Calculated properties

HSE06 hybrid DFT gives In₄SbBi₃ [P-43m] an atomic volume of 37.5 Å³ per atom. r²SCAN+rVV10 predicts that NbMoSe₂Te₂ [P3m1] has an atomic volume of 24.1 Å³ per atom. In the lab, Ba2PCl (R-3m) shows a volume of 35.15 Å³/atom (diffraction). r2SCAN meta-GGA predicts that Ba₂PCl [R-3m] has an atomic volume of 35.5 Å³ per atom. rVV10 gives Zn₄TeS₃ [Pm] an atomic volume of 23.1 Å³ per atom. PET-OMAD-S (machine-learned potential) predicts that YZrB₄ [P6/mmm] has an atomic volume of 10.9 Å³ per atom. HSE06 hybrid DFT gives Ta₂Si [I4/mcm] ((001) in-plane biaxial strain of -3%) an atomic volume of 15.5 Å³ per atom. DFT-LDA gives Zn4As2IBr [I-4] an atomic volume of 24.6 Å³ per atom. DFT-LDA predicts that Zr2TiSnS6Se2 [Cm] has an atomic volume of 21.3 Å³ per atom. HSE06 hybrid DFT predicts that Sr₂Ag₂Se₃ [C2/m] has an atomic volume of 26.0 Å³ per atom. GGA-PBEsol predicts that In₃Al₃P₅Bi [Cm] has an atomic volume of 24.5 Å³ per atom. HSE06 hybrid DFT gives Pb6Se2S3 [C2] an atomic volume of 28.9 Å³ per atom. HSE06 hybrid DFT predicts that LiGaSeS [I2₁2₁2₁] ((001) in-plane biaxial strain of +0.75%) has an atomic volume of 21.8 Å³ per atom. SCAN+rVV10 gives SbBiTeSe₂ [Cm] an atomic volume of 30.2 Å³ per atom. When MgV2O6 (C2/m) at ambient pressure is measured, the volume is 11.28 Å³/atom (diffraction). GGA-PBEsol predicts that MgV₂O₆ [C2/m] (pressurized to 16 GPa) has an atomic volume of 9.7 Å³ per atom. r2SCAN meta-GGA predicts that Mg2ZrRh4In [P4/mmm] has an atomic volume of 15.8 Å³ per atom. DFT-LDA predicts that TiNbAu [P4/nmm] has an atomic volume of 16.5 Å³ per atom. HSE06 hybrid DFT predicts that Sc₃RuAg₂ [P4/mmm] ([001] axis strained uniaxially by +1%) has an atomic volume of 19.0 Å³ per atom. DFT-LDA gives TiCuAl5 [P4/mmm] an atomic volume of 15.1 Å³ per atom. N12 predicts that Sc3Se2Te2 [C2/m] has an atomic volume of 24.3 Å³ per atom. In experiments on SiO2 (P41212), the volume is 14.27 Å³/atom (296 K, diffraction). GGA-PBEsol predicts that α-cristobalite SiO2 [P41212] has an atomic volume of 14.8 Å³ per atom. r²SCAN+rVV10 predicts that FeRhCoSi [F-43m] ([001] axis strained uniaxially by -1%) has an atomic volume of 12.0 Å³ per atom. mBEEF predicts that Rb₂H₂Te [C2/c] ((100) in-plane biaxial strain of +1.6%) has an atomic volume of 32.2 Å³ per atom. Measurements on MoCl3 (C2/c) find a volume of 22.32 Å³/atom (diffraction). HSE06 hybrid DFT gives MoCl₃ [R-3c] an atomic volume of 22.9 Å³ per atom. N12 predicts that Tl₂PbI₄ [C2/m] has an atomic volume of 44.4 Å³ per atom. DFT-LDA predicts that Hg₂PCl₂ [C2/m] has an atomic volume of 22.7 Å³ per atom. PET-OMat-S (machine-learned potential) gives WFe₂Ni [I4/mmm] an atomic volume of 12.2 Å³ per atom. rVV10 gives As₂OSeS [P1] an atomic volume of 22.0 Å³ per atom. r2SCAN meta-GGA gives LaLuS₂F₂ [C2/m] an atomic volume of 17.8 Å³ per atom. EAM (force field) predicts that Au₃CuAg₂ [C2/m] ([010] axis strained uniaxially by -1.5%) has an atomic volume of 16.0 Å³ per atom. In experiments on KInS2 (C2/c), the volume is 27.91 Å³/atom (diffraction). GGA-PBEsol gives KInS₂ [R-3m] an atomic volume of 23.5 Å³ per atom. rVV10 gives W2SeS2Te [Cm] (+0.5% uniaxial strain along [001]) an atomic volume of 21.4 Å³ per atom. PET-OMat-S (machine-learned potential) gives Mg₃SSeTe [Imm2] an atomic volume of 27.9 Å³ per atom.